First-principles data

RbCl₂F (P4/mmm) (+1% uniaxial strain along [100]) was studied in B3LYP, where its computed band-gap energy equals 4.2 eV. Within HSE06, ZrPdIn₂ (P4/mmm) is found to have a density of states within about 0.2 eV of the Fermi energy of 0.345 states/eV per atom and an average electron speed at the Fermi level of 7.153 10⁵ m/s. B5N3PAs (Imm2) (at 8 GPa) was studied in mBJ, where its computed minimum direct band gap equals 1.143 eV. Sr2CaO3 (P-3m1) (-1% biaxial strain in the (0001) plane) was studied in HSE06, where its computed band-gap energy equals 4.8 eV. Within r2SCAN, V₂MoO₈ (Cmm2) (-1% biaxial strain in the (001) plane) (remark: doubtful: two programs disagree under PBEsol) is found to have a c of 4.237 angstrom, a shortest V–neighbor distance in the first coordination shell of 1.577 angstrom and a lattice strain perpendicular to the (001) planes of 2.240 %. When V2MoO8 (Cmm2) is measured, a = 3.62, b = 19.4, c = 4.13 Å (diffraction, on the paper's own axes). Within EAM (force field), Cu (Fm-3m) is found to have an average volume per atom of 12 Å³ per atom. In experiments on it, the volume is 11.83 Å³/atom (diffraction). Within PBEsol, nickel diarsenate (C2/m) (at 15 GPa) is found to have a minimum optical phonon frequency ω_min at the Γ point (imaginary modes negative) of -118.5 cm^-1. Within MACE-MPA-0 (machine-learned potential), ScCd₃AlO₆ (R3m) is found to have a single-crystal elastic constant C44 of 17.35 GPa, a VRH Poisson's ratio of 0.389, a longitudinal wave speed c_L in a polycrystal of 5.457 km/s, a polycrystalline transverse sound velocity of 2.324 km/s and a Debye temperature Θ_D from the average sound velocity of 326.3 K. Within r2SCAN, La5AuS8 (I-4) is found to have an electron band mass of 0.79 m0. Hf₂PbAs₃ (P4̄m2) was studied in r2SCAN, where its computed band-gap energy equals 0.0 eV. Within N12, Ta₂WZn (P4/mmm) is found to have a computed band-gap energy of 0.0 eV. Within LDA, Al2NP (P-4m2) (-2.4% uniaxial strain along [100], other dimensions held) (remark: doubtful: the average over energy may be far from the value at the Fermi level itself, and can even change the other way) is found to have a density of states within about 0.2 eV of the Fermi energy of 0.126 states/eV per atom. Cu₂ZnY₂Se₅ (Cm) (on the lattice of Cu2ZnIn2Se5) was studied in PBEsol (remark: without LO-TO splitting), where its highest Γ-point phonon frequency equals 257 cm^-1. Within r2SCAN, CsK₃AuCl₃ (Pm3̄m) (-3% biaxial strain in the (111) plane) is found to have a computed minimum direct band gap of 4.349 eV. YGaH₆ (R3̄m) (+2% biaxial strain in the (0001) plane) was studied in r2SCAN, where its lattice strain perpendicular to the (0001) planes equals -0.821 %. ScLaZnIn (F4̄3m) was studied in PBEsol, where its bulk modulus B_0 equals 64 GPa. Within r2SCAN+SOC, Li2LaS3 (P-3m1) is found to have a density of states within about 0.2 eV of the Fermi energy of 0.760 states/eV per atom. Within r2SCAN, RaAuSeF (P4/nmm) (-1% biaxial strain in the (110) plane) is found to have an average volume per atom of 23 Å³ per atom. Within HSE06, CuHg2GaS4 (I-4) (remark: doubtful: it includes the strain energy of another functional's geometry) is found to have a formation energy from the elements of -0.5 eV per atom. Within PBEsol, kesterite Cu2ZnGeS4 (I-4) is found to have a minimum optical phonon frequency ω_min at the Γ point (imaginary modes negative) of 80.49 cm^-1. Within PBEsol, cadmium hafnate (R3̄) is found to have a minimum optical phonon frequency ω_min at the Γ point (imaginary modes negative) of 102.4 cm^-1, an average electronic part of the relative permittivity of 4.755, a n_∞ (orientational average) of 2.181 and a birefringence (n_e − n_o) of -0.084. Within HSE06, CaScLi2Ga2 (P-3m1) is found to have a minimum optical phonon frequency ω_min at the Γ point (imaginary modes negative) of 87.93 cm^-1. NiPbF₆ (R3̄) was studied in LDA+U, where its computed band-gap energy equals 1.6 eV. Within LDA, TaRuCo (P63/mmc) (at 3 GPa) is found to have an average volume per atom of 13 Å³ per atom.